We ran r²SCAN on tetragonal PdNiSr₂N (space group P4/mmm) and found that its interband ε2 (3 eV) is 8.0 and its interband ε2 (5 eV) is 3.0.
We ran r²SCAN on monoclinic Ni₂CoAs₄ (space group C2/m) and found that its plasma frequency is 4.65 eV, its rms Fermi velocity is 5.62 ×10⁵ m/s, its resistivity times mean free path is 13.6 ×10⁻¹⁶ Ω m², its lowest plasma frequency is 3.23 eV, its highest plasma frequency is 6.14 eV and its resistivity times mean free path along best axis is 8.16 ×10⁻¹⁶ Ω m².
We ran r²SCAN on tetragonal ZnPtPd₆ (space group P4/mmm) and found that its volume is 14.8 Å³/atom.
When monoclinic S₅I₂O₁₈ (space group C2/c) is calculated with r2SCAN+rVV10, the field gradient Vzz (I) is -211 ×10²¹ V/m², the field gradient's asymmetry (I) is 0.13, the quadrupole coupling size (I) is 3512 MHz and the highest NQR line (I) is 1050 MHz.
When Ne (space group Fm-3m) is calculated with HSE06, the calculated band gap is 14.92 eV. When Ne (Fm-3m) is measured, the band gap is 21.58 eV (at an unstated temperature, by optical transmission, on a film).
We ran r2SCAN+U on monoclinic Mo₅SnO₈ (space group P2₁/c) and found that its magnetic moment is 0.00 μB/atom.
When orthorhombic Mg₆Y₅La (space group Cmmm) is calculated with r²SCAN, the elastic constant (C44) is 39.6 GPa, the elastic constant (C55) is 40.0 GPa and the elastic constant (C66) is 8.4 GPa.
We ran r²SCAN on orthorhombic CuRuZr₃ (space group Cmcm) and found that its resistivity times mean free path along worst axis is 21.5 ×10⁻¹⁶ Ω m².
We ran r²SCAN on tetragonal Zn₃CoZr₄ (space group P4/mmm) and found that its elastic constant (C11) is 162 GPa, its elastic constant (C12) is 96.2 GPa, its elastic constant (C13) is 98.0 GPa, its elastic constant (C33) is 155 GPa, its elastic constant (C44) is 69.3 GPa and its elastic constant (C66) is 70.7 GPa.
We ran r²SCAN on tetragonal Pt₄MnSr₂Si₃ (space group P4̄m2) and found that its magnetic moment is 0.00 μB/atom.
We ran r2SCAN+U+rVV10 on V2Br5Cl (space group P1) and found that its field gradient Vzz (Cl) is -9.28 ×10²¹ V/m², its field gradient's asymmetry (Cl) is 0.19, its quadrupole coupling size (Cl) is 18.3 MHz and its highest NQR line (Cl) is 9.22 MHz.
We ran r²SCAN on orthorhombic Ru₂TaSc (space group Pmma) and found that its states at the Fermi level is 0.22 per eV per atom.
We ran r²SCAN on hexagonal Rh₁₂Sc₂P₇ (space group P6̄) and found that its states at the Fermi level per eV per atom of its element (Sc 3d) is 0.58, its states at the Fermi level per eV per atom of its element (Rh 4d) is 0.71 and its states at the Fermi level per eV per atom of its element (P 3p) is 0.26.
We ran r2SCAN+U on K3BaCe2O6 (space group C2/m) and found that its electrons per atom (filled shells, K 3p) is 5.9, its band centre from the Fermi level (filled shells, K 3p) is -14.73 eV, its electrons per atom (filled shells, Ba 5p) is 5.8, its band centre from the Fermi level (filled shells, Ba 5p) is -12.67 eV, its electrons per atom (filled shells, Ce 5d) is 1.4 and its band centre from the Fermi level (filled shells, Ce 5d) is -3.89 eV.
We ran r²SCAN on cubic Zn₄TaHf (space group F4̄3m) and found that its quadrupole coupling size (Ta) is 413 MHz, its highest NQR line (Ta) is 88.4 MHz, its field gradient Vzz (Zn) is 4.92 ×10²¹ V/m², its field gradient's asymmetry (Zn) is 0.00, its quadrupole coupling size (Zn) is 14.5 MHz and its highest NQR line (Zn) is 4.35 MHz.
When hexagonal Ga₂AgMg₃Y₃ (space group P6̄2m) is calculated with r²SCAN, the formation energy is -0.52 eV/atom.
When Hf3BSe3 (space group P21/m) is calculated with r²SCAN, the nearest neighbours (Hf–B) is 2.36 Å and the nearest neighbours (Hf–Se) is 2.63 Å.
When tetragonal GaIn₃Pt₁₂ (space group P4/mmm) is calculated with r²SCAN, the volume is 15.9 Å³/atom.
We ran r2SCAN shifted to the HSE06 gap on tetragonal BeMgSe₂ (space group I4̄2d) and found that its refractive index at long wavelengths is 2.23, its electronic permittivity is 4.96, its refractive index at 589 nm is 2.31, its birefringence at long wavelengths is 0.009, its birefringence at 589 nm is 0.010 and its Abbe number is 21.
When CsTl2PBr6 (space group R3m) is calculated with r2SCAN+rVV10 shifted to the HSE06 gap, the onset of direct absorption at 1 per μm is 3.15 eV, the calculated onset above band gap is 0.26 eV, the onset of direct absorption at 10 per μm is 3.18 eV, the direct absorption at 589 nm is 0.00 per μm and the efficiency of an ideal solar cell 0.5 μm thick by direct absorption is 2.8 %.
We ran r²SCAN on Hf3Ti2Sb3 (space group P63/mcm) and found that its quadrupole coupling size (Ti) is 18.8 MHz, its highest NQR line (Ti) is 4.03 MHz, its field gradient Vzz (Sb) is 11.3 ×10²¹ V/m², its field gradient's asymmetry (Sb) is 0.83, its quadrupole coupling size (Sb) is 148 MHz and its highest NQR line (Sb) is 40.2 MHz.
We ran r²SCAN on monoclinic HgRb₄F₇ (space group C2/m) and found that its formation energy is -2.40 eV/atom.
When monoclinic Ba₃OSeS (space group P2₁/m) is calculated with r2SCAN+rVV10, the elastic constant (C11) is 43.5 GPa, the elastic constant (C12) is 28.7 GPa, the elastic constant (C13) is 9.0 GPa, the elastic constant (C22) is 68.8 GPa, the elastic constant (C23) is 12.3 GPa and the elastic constant (C33) is 37.0 GPa.
We ran r2SCAN+rVV10 on TaSe2 (space group P-1) and found that its states at the Fermi level per eV per atom of its element (Ta 5d) is 0.59 and its states at the Fermi level per eV per atom of its element (Se 4p) is 0.11.